Simulation summary

As measured, RhV3 (Pm-3n) has a volume of 13.54 Å³/atom (diffraction). Calculations on A15 RhV3 with MACE-MPA-0 (machine-learned potential) yield a volume of 13.4 Å³ per atom. With r2SCAN, we obtain for florenskyite (FeTiP) a volume of 12.1 Å³ per atom. Calculations on orthorhombic GaFe4V3 in Pmmm with r2SCAN (remark: doubtful) yield a volume of 12.6 Å³ per atom. Calculations on monoclinic RhCu2Se4 in P2/m with PET-OMat-S (machine-learned potential) yield a volume of 19.5 Å³ per atom. With r2SCAN, we obtain for CuNiAl12 in R-3 a volume of 15.0 Å³ per atom. With PET-OMAD-S (machine-learned potential), we obtain for orthorhombic MoTi in Pmmn a volume of 15.5 Å³ per atom. With PBEsol, we obtain for monoclinic Al5InSb6 in Pm a volume of 30.1 Å³ per atom. Calculations on RhIn3 in Pnma with r2SCAN yield a volume of 20.8 Å³ per atom. With PBEsol, we obtain for Ba2Ag2Zn4GaPb in C2 a volume of 23.1 Å³ per atom. With r2SCAN, we obtain for PdAu5Cu8 in Cmmm a volume of 13.9 Å³ per atom. Calculations on rhombohedral Sc4C2F in R-3m with SevenNet-l3i5 (machine-learned potential) yield a volume of 15.5 Å³ per atom. Calculations on hexagonal RuSc6P2 in P-62m with r2SCAN yield a volume of 19.2 Å³ per atom. With MACE-MPA-0 (machine-learned potential), we obtain for rhombohedral Ni3PtCo4 in R3m a volume of 11.8 Å³ per atom. Calculations on cubic SnTi4Te8 in F-43m with SevenNet-l3i5 (machine-learned potential) yield a volume of 29.4 Å³ per atom. Calculations on tetragonal Mo4W5 in I4/mmm with EAM (force field) yield a volume of 15.8 Å³ per atom. When CoZr3 (Cmcm) is measured, the volume is 19.83 Å³/atom (diffraction). Calculations on orthorhombic CoZr3 in Cmcm with r2SCAN+rVV10 yield a volume of 19.6 Å³ per atom. Calculations on monoclinic Al8P5As3 in Pm with GFN1-xTB (tight binding) yield a volume of 21.4 Å³ per atom. With r2SCAN, we obtain for monoclinic Ir6ZrHfGe8 in Cm a volume of 16.7 Å³ per atom. Calculations on monoclinic Mo3Hf4 in C2/m with PBEsol yield a volume of 18.2 Å³ per atom. Calculations on cubic VAu3Se4 in P-43m with r2SCAN yield a volume of 27.1 Å³ per atom. Calculations on rhombohedral Nb3Hf3Si2 in R-3 with r2SCAN yield a volume of 17.9 Å³ per atom. Experiment gives Li2S (Fm-3m) a volume of 15.62 Å³/atom (diffraction). With r2SCAN, we obtain for hexagonal lithium sulfide in P63/mmc a volume of 15.6 Å³ per atom. Calculations on tetragonal Hf4MgN5 in I4/m with r2SCAN yield a volume of 11.2 Å³ per atom. With PBEsol, we obtain for Ca2Ir2GaGe in P4mm a volume of 20.2 Å³ per atom.